monoclinic CdAlInS2Te2 [C2] by HSE06@PBE => calculated minimum vertical band gap 1.868 eV
trigonal Mg2ZnS2Te [P3m1], in the Mg2SnS2Te lattice by HSE06 => calculated minimum vertical band gap 1.304 eV
Be4FeSi [F-43m] by B1WC => calculated minimum vertical band gap 1.640 eV
wurtzite CdTe [P63mc], +3.6% shear strain between [11-20] and [1-100] by r2SCAN => calculated minimum vertical band gap 1.126 eV [lab value: CdTe (P63mc): band gap = 1.47 eV (film, UV-Vis absorption)]
triclinic C4H5NO4S [P-1], (001)-plane biaxial strain: +3% by B3LYP => calculated minimum vertical band gap 5.377 eV
orthorhombic CAuClSe [Cmcm], (010)-plane biaxial strain: -0.5% by TASK => calculated minimum vertical band gap 2.904 eV
Ge3As2Sb [C2/m], +3% biaxial strain in the (001) plane, other dimensions held by HSEsol => calculated minimum vertical band gap 0.596 eV
InAl3P4 [Amm2], on the lattice of GaAl3P4 by evGW@r2SCAN => calculated minimum vertical band gap 2.310 eV
monoclinic SnS2O8 [C2/m], at 3 GPa by DD-RSH-CAM => calculated minimum vertical band gap 7.172 eV
triclinic C14H22Cl2Cu2N4O2 [P-1], at 4 GPa by HSE06+D3(BJ) => calculated minimum vertical band gap 1.460 eV
LiAgBa2Te2F2 [P-4m2], on the lattice of LiAgPb2Te2F2 by PBEsol => calculated minimum vertical band gap 1.925 eV
tetragonal Sr3AsClBr2 [P4/mmm], (001)-plane biaxial strain: +0.5% by LC-ωPBE => calculated minimum vertical band gap 7.110 eV
monoclinic Ge2ZnO3 [P2_1/m] by LDA => calculated minimum vertical band gap 0.783 eV
Hf3TiS8 [R-3m] by TASK => calculated minimum vertical band gap 1.187 eV
Mg3Zn5S6Se2 [P3m1] by HSE06 => calculated minimum vertical band gap 2.834 eV
trigonal Pb5SnS5Te [P3m1], (0001)-plane biaxial strain: -1% by HSE03 => calculated minimum vertical band gap 0.799 eV
rhombohedral ZnInAsSe [R3m], (0001)-plane biaxial strain: +1.5% by HSE06 => calculated minimum vertical band gap 1.028 eV, median optical transition energy 5.121 eV, E_strained − E_unstrained 4.315 meV per atom, average in-plane stress (tensile positive) 1.780 GPa
orthorhombic SnZn4S3Se2 [Imm2] by HSE06 => calculated minimum vertical band gap 1.883 eV
rhombohedral Ge2S3H2 [R-3], at 6 GPa by TASK => calculated minimum vertical band gap 3.073 eV
rhombohedral magnesium tin nitride [R-3m] by B1WC => calculated minimum vertical band gap 3.499 eV [lab value: MgSnN2 (alloy, Fm-3m): band gap = 2.3 eV]
monoclinic GeH3BCl5PPb [P2_1/m], at 1 GPa by LDA => calculated minimum vertical band gap 0.793 eV
triclinic C22H24S2 [P-1], at 1.5 GPa by HSE06+D3 => calculated minimum vertical band gap 3.402 eV
orthorhombic SrAg2SnS4 [I222] by PBEsol (remark: doubtful: the gap is so narrow that the bands may be crossed or inverted) => calculated minimum vertical band gap 0.592 eV
PbCd5Se4Te2 [P3m1] by SG4 => calculated minimum vertical band gap 0.414 eV